Simulation summary

Formula & Symmetry & System & Functional & Remark & Volume [Å³/atom] & experiment \\
\hline
Mg$_4$PdAu$_3$Al$_2$ & C2 & - & EAM (force field) & doubtful: it relaxed to a cell whose proportions differ from the given one's by over 8% & 20.1 & - \\
HfVGe$_2$ & Imm2 & - & hybrid DFT (HSE06) & doubtful: it relaxed to a cell whose proportions differ from the given one's by over 8% & 17.7 & - \\
NiPt$_5$Rh$_2$ & I4/mmm & - & MACE-MPA-0 (machine-learned potential) & - & 14.8 & - \\
KIn4 & I4/mmm & - & hybrid DFT (HSE06) & - & 30.3 & - \\
TiAlSi & P3$_2$12 & - & DFT (r2SCAN) & - & 15.2 & - \\
soda niter (NaNO$_3$) & - & - & hybrid DFT (HSE06) & - & 12.7 & volume 12.69 Å³/atom (diffraction) \\
GaAl2P3 & I-4m2 & at 2 GPa & DFT (r2SCAN) & - & 20.0 & - \\
Hf$_2$TiSSe$_5$ & Cm & - & optB88-vdW & - & 24.2 & - \\
Ti$_2$Te & P6$_3$/mmc & - & DFT (PBEsol) & - & 19.4 & - \\
Sc$_3$VP$_4$ & P3m1 & - & hybrid DFT (HSE06) & - & 17.4 & - \\
BaCaAuSb & F-43m & - & PET-OMAD-S (machine-learned potential) & - & 29.5 & - \\
LaAlSeS & Pm & +0.8% biaxial strain in the (001) plane & DFT (PBEsol) & - & 23.1 & - \\
RuCoPbO$_6$ & P312 & P = 8 GPa & HSEsol & - & 10.3 & - \\
Mo2IrRh & P4/mmm & - & hybrid DFT (HSE06) & - & 14.4 & - \\
Al4SiO8 & C2/m & - & DFT (r2SCAN) & - & 9.5 & - \\
WV2 & I41/amd & - & SevenNet-0 (machine-learned potential) & - & 14.3 & - \\
zinc-blende CoN & - & P = 3 GPa & hybrid DFT (HSE06) & - & 9.1 & - \\
RbLi2InBr4Cl2 & P-1 & - & DFT (PBEsol) & - & 30.3 & - \\
ScCoIr$_2$B$_2$ & Cccm & - & PET-OMat-S (machine-learned potential) & - & 12.2 & - \\
LaIr & C2/m & - & PET-OMat-S (machine-learned potential) & - & 31.5 & - \\
PtTe$_2$ & Pnnm & - & optB86b-vdW & - & 26.0 & PtTe2 (P-3m1): volume 24.43 Å³/atom (diffraction) \\
YScCu$_2$Te$_4$ & P2/m & - & PET-OMat-S (machine-learned potential) & - & 27.5 & - \\
Co$_3$Si & Pm$\bar{3}$m & (111) plane strained biaxially by -0.75% & DFT (r2SCAN) & - & 10.8 & - \\
Si$_7$C & P$\bar{4}$m2 & (001) plane strained biaxially by +0.5% & DFT (PBEsol) & - & 17.3 & - \\
Sc$_3$AlO & Pmmm & - & MACE-MPA-0 (machine-learned potential) & - & 17.2 & - \\
InAl$_2$PAs$_2$ & I$\bar{4}$m2 & uniaxial strain ∥ [110]: -1% & GFN1-xTB (tight binding) & - & 23.2 & - \\
Hf$_4$RhIn & P4/mmm & (001) plane strained biaxially by +1.2% & DFT (r2SCAN) & - & 20.5 & - \\
Sc$_4$Sb$_3$Se & Pm$\bar{3}$m & - & DFT (r2SCAN) & - & 24.4 & - \\
InGaBSb$_3$ & Cc & - & DFT-LDA & - & 25.4 & - \\
Ga$_4$NSbPAs & I$\bar{4}$ & - & r2SCANh & - & 19.8 & - \\
YInOSe$_2$ & P4/nmm & - & DFT (PBEsol) & - & 20.7 & - \\
AuSbO$_4$ & I$\bar{4}$ & - & HSEsol & - & 15.0 & - \\